When TaV3Se8 [R-3m, #166] is calculated with r2SCAN+rVV10, the density of states at the Fermi level with spin-orbit coupling is 0.39 per eV per atom.
When Sc6GeSe5 [C2/m, #12] is calculated with DFT-r2SCAN, the rigidity modulus is 50.3 GPa, the Young's modulus E is 126 GPa, the Poisson's ratio ν is 0.25, the calculated density is 4.96 g/cc, the inverse volume compressibility is 83.6 GPa and the universal elastic anisotropy index is 0.72.
We ran DFT-r2SCAN on Rb2ZrSiO5 [Pnma, #62] and found that its splitting of the top two valence bands is 0.00 eV.
As measured, CeMoO4Br (Pc) has a volume of 16.33 Å³/atom (296 K, diffraction). When CeMoO4Br [Pc] is calculated with r2SCAN+U, the cell volume per atom is 16 Å3/atom.
We ran DFT-r2SCAN on Ca4NiCu [C2/c] and found that its Ca 3d partial density of states at the Fermi level per eV per Ca atom is 0.43, its Ni 3d partial density of states at the Fermi level per eV per Ni atom is 0.28 and its Cu 3d partial density of states at the Fermi level per eV per Cu atom is 0.037.
When MnCo2PtN [P4/mmm, #123] is calculated with DFT-r2SCAN, the ρ × λ (worst axis) is 16.1 ×10⁻¹⁶ Ω m² and the transport spin polarization Pt is 13 %.
When LaO(OH) (P21/m) is measured, the refractive index is 1.798 (at 589 nm, mean index, hydrothermally grown). When lanthanum oxyhydroxide [P21/m, #11] is calculated with r2SCAN shifted to the HSE06 gap, the refractive index n for 589 nm light polarised almost normal to the a–b plane is 1.86, the refractive index along the b axis at 589 nm is 1.90 and the RI at 589 nm (vibration direction 3° from a) is 1.91.
When CaY2Si2 [P4/mbm, #127] is calculated with DFT-r2SCAN (remark: metallic, and in good metals electrons carry most of the heat), the K/G is 1.35, the vl is 6.07 km/s, the S-wave velocity VS is 3.71 km/s, the vm is 4.09 km/s, the Debye temperature θD is 422 K and the theoretical minimum κL is 0.90 W m⁻¹ K⁻¹.